According to r2SCAN, Sr_Ba in Ba2AuSb (No. 123) (substitution level 1/16) has a cell parameter a of 5.794 angstrom, a unit-cell parameter c of 4.187 angstrom, an average distance from the impurity site to the 8 nearest atoms of 3.495 angstrom and a volume change per atom of -0.847 %.
At the PBEsol level, Zr2TiNb2N5 (110) (No. 107) (4.4-Å-thick slab) shows a theoretical bandgap energy of 0.00 eV.
At the r2SCAN level, perovskite YTiO3 shows a cell parameter a of 5.709 angstrom, a b-axis lattice constant of 7.596 angstrom and a unit-cell parameter c of 5.305 angstrom. When it is measured, a = 5.679 Å (293 K, diffraction, on the paper's own axes).
At the PBEsol level, Ca_Mg in MgGa2Te4 (No. 82) (substitution level 1/5) shows a theoretical widest gap in the density of states around EF of 1.389 eV and a theoretical energy of the lowest unoccupied state relative to the highest occupied state of 1.389 eV.
According to HSE12+SOC, Ta4Rh (110) (No. 87) (5.0-Å-thick slab) (remark: doubtful: it includes the strain energy of another functional's geometry) has a surface energy per unit area of 3.69 J/m2.
At the vdW-DF-cx level, neutral V_Ru in RuRh3 (No. 221) (32-atom simulation cell) shows a density of electronic states g(E) within roughly 0.4 eV on either side of the Fermi level of 1.214 states/eV per atom.
According to HSE06, Hf5Mn4Ga (110) (No. 123) (4.5-Å-thick slab) has a magnetic moment per atom of 1.02 μB per atom.
According to HISS, Pt5Au (110) (No. 123) (3.9-Å-thick slab) has a theoretical bandgap energy of 0.00 eV.
At the OFR2 level, the (100) surface of Nb2In5 (P4/mbm) (10.0 Å film) shows a density of electronic states g(E) within roughly 0.2 eV on either side of the Fermi level of 0.834 states/eV per atom.
At the r²SCAN+D3(BJ)-ATM+SOC level, a sheet of CaMgSbI (R-3m) (1 layer) shows a cleavage energy of 0.15 J/m2.
At the HSE06 level, V7Ru (No. 229) shows a density of electronic states g(E) within roughly 0.4 eV on either side of the Fermi level of 1.047 states/eV per atom.
At the PET-MAD-S 1.6 (machine-learned potential) level, Au3CuIn (No. 14) (remark: without LO-TO splitting) shows a highest-frequency Γ mode without LO–TO splitting of 174 cm⁻¹.